DFT-PBEsol run on Au14InPd (space group Amm2), point defect Va_Au[0] (site 4 of 7), 32-atom cell, chemical potentials of the pure elements finished: formation energy = 0.49 eV
r²SCAN+D3(BJ)-ATM run on HgSeTe2Zn2 (space group P1), point defect Hg_i[0], 24-atom cell, chemical potentials of the pure elements finished: formation energy = 1.96 eV
PET-OMat-S (machine-learned potential) run on Y4SbP2Bi (space group P4/mmm) finished: VRH shear modulus G = 40.51 GPa, Young's modulus (Voigt–Reuss–Hill average) = 101.3 GPa, frequency of the highest optical mode at Γ in the computed cell = 202.3 1/cm, mixing enthalpy with respect to Pm-3m Y4Sb3Bi and Pm-3m Y4P3Bi = 48.82 meV per atom, Poisson's ratio νH in the Hill approximation = 0.250, polycrystalline longitudinal sound velocity = 4.589 km/s
HISS run on (10-11)-oriented As2O6Ra surface (space group P-31m), 13.9 Å thick layer finished: computed direct band gap = 5.858 eV
r²SCAN+D3(BJ) run on γ′-AlPt3, point defect Na_Al, on 1 of 8 sublattice sites finished: average DOS within approximately ±0.4 eV of the Fermi level = 0.609 states/eV per atom
SOGGA run on (11-20)-oriented Pb4SeSnTe4 surface (space group R-3m), 6.7 Å thick layer finished: WF = 4.14 eV
N12 run on K4Au7Ge2 (space group R-3m), Ga substituting for Ge, 1 in 4 (remark: doubtful: it includes the strain energy of another functional's geometry) finished: energy of substitution = 0.07 eV
vdW-DF-cx run on wolframite-type magnesium tungstate (space group P2/c), point defect Rh_Mg, on 1 of 4 sublattice sites (remark: doubtful: the moment doesn't fit the electron count, so bands are partly filled on this k-mesh) finished: computed largest gap near EF = 0.890 eV, computed gap between the highest occupied and lowest unoccupied levels = 0.000 eV [expt.: MgWO4 (P2/c): optical gap 4.17 eV (at an unstated temperature, by ultraviolet–visible spectroscopy, on a sample made by solid-state reaction)]
r²SCAN+D3(BJ) run on Mo3S6Se2Ti (space group Pmm2) finished: lattice parameter a = 3.232 Å, length of lattice vector b = 12.33 Å, c lattice constant = 5.638 Å
DFT (LDA) run on C4GeN8Si (space group P-43m) (remark: doubtful: it includes the strain energy of another functional's geometry) finished: mixing enthalpy with respect to Pn-3m SiC2N4 and Pn-3m GeC2N4 = -0.134 meV per atom
OFR2 run on Al2Ti3W3 (space group R32) finished: average DOS within approximately ±0.4 eV of the Fermi level = 1.019 states/eV per atom
DFT (r2SCAN) run on Mg7SeTe7Zn (space group Pmm2) finished: harmonic average of the effective mass of holes over crystal directions = 0.498 m₀, VRH shear modulus G = 15.09 GPa, Young's modulus (Voigt–Reuss–Hill average) = 40.19 GPa, mixing enthalpy with respect to Pmm2 Mg8SeTe7 and Pmm2 Zn8SeTe7 = 6.541 meV per atom, Poisson's ratio νH in the Hill approximation = 0.332, polycrystalline longitudinal sound velocity = 3.919 km/s
DFT-PBEsol run on (11-20)-oriented AuMn2N surface (space group R-3m), 8.6 Å thick layer finished: mean distance to the closest neighbouring atom = 2.091 Å, separation of the film's two opposite outermost atomic planes = 7.185 Å, min. internuclear distance = 1.841 Å
DFT-PBEsol run on (11-20)-oriented Cr2MoN4W surface (space group P-6m2), 7.0 Å thick layer (remark: doubtful) finished: mean distance to the closest neighbouring atom = 1.974 Å, separation of the film's two opposite outermost atomic planes = 5.568 Å, min. internuclear distance = 1.917 Å
DFT-PBEsol run on Sr2Mo3WS12 (space group C2) (remark: doubtful) finished: harmonic average of the effective mass of holes over crystal directions = 1.157 m₀
DFT (r2SCAN) run on aluminum nitride (space group Fm-3m), point defect Mn_Al, on 1 of 16 sublattice sites finished: lattice parameter a = 4.053 Å, average nearest-neighbor distance at the 6-coordinate dopant site = 2.071 Å, volumetric strain based on volume per atom = 1.128 %
MS-PBEl run on (010)-oriented Ag2FeLa5 surface (space group Pbam), 18.3 Å thick layer (remark: doubtful: it includes the strain energy of another functional's geometry) finished: surface energy σ = 0.67 J/m2
EAM (force field) run on Cu3Ni2Pt (space group P3m1) finished: volume = 11.9 A^3/atom
MACE-MPA-0 (machine-learned potential) run on Au2IrZn5 (space group C2/m), point defect Va_Zn[0] (next to 4 Ir and 8 Zn), 32-atom cell, chemical potentials of the pure elements finished: formation energy = 0.24 eV
r²SCAN-L run on OY3Zr (space group R-3m), point defect W_Zr, on 1 of 7 sublattice sites (remark: doubtful: it includes the strain energy of another functional's geometry) finished: energy of substitution = 1.21 eV
hybrid DFT (HSE06) run on ClKMoO5P (space group P4/nmm), point defect Se_P, on 1 of 4 sublattice sites finished: computed gap between the highest occupied and lowest unoccupied levels = 2.478 eV, net spin magnetization integrated over the cell = 3 Bohr magnetons
optPBE-vdW run on InPRb (space group C2/m) finished: harmonic average of the effective mass of holes over crystal directions = 0.521 m₀
BLYP run on hcp Al (space group P63/mmc), (10-11) surface, 15.3 Å film finished: computed VBM–CBM gap = 0.00 eV [expt.: bulk Al (Fm-3m): band gap 0 eV (a metal, no gap)]
DFT-PBEsol run on (001)-oriented NbNiO4 surface (space group C2/m), 12.2 Å thick layer finished: average DOS within approximately ±0.2 eV of the Fermi level = 0.173 states/eV per atom, spin polarization near the Fermi level = 11.58 %, largest on-site spin moment = 0.910 Bohr magnetons
DFT-PBEsol run on Rh25Zr2 (space group I4/mmm), middle impurity pair (remark: doubtful) finished: binding energy Eb of the defect pair (negative for attraction) = 0.004 eV
WC run on Ba2O6SrTe (space group R-3), point defect Y_Ba, on 1 of 8 sublattice sites (remark: doubtful: it includes the strain energy of another functional's geometry) finished: energy of substitution = 0.35 eV
DFT (r2SCAN) run on Y2GeSb (space group Cmcm), (001) surface, 6.1 Å film finished: mean distance to the closest neighbouring atom = 2.887 Å, separation of the film's two opposite outermost atomic planes = 4.579 Å, min. internuclear distance = 2.591 Å
hybrid DFT (HSE06) run on Sc4InGeC2 (space group P-6m2), neutral Sc-on-Ge antisite, 32-atom cell finished: average DOS within approximately ±0.4 eV of the Fermi level = 0.350 states/eV per atom
HSEsol run on Co4NaO8Y (space group F-43m), point defect Y_Co[0], simulation box of 28 atoms finished: computed largest gap near EF = 3.021 eV
DFT (r2SCAN) run on Ni9ZnSi2 (space group P4/mmm), neutral Zn vacancy, 48-atom cell, from the pure elements finished: formation energy = 2.40 eV
hybrid DFT (HSE06) run on (010)-oriented GaNOZn surface (space group Pmc21), 16.7 Å thick layer finished: surface energy σ = 1.44 J/m2
DFT (r2SCAN) run on Ba4Au3 (space group R-3m) finished: formation energy from the elements = -0.68 eV atom⁻¹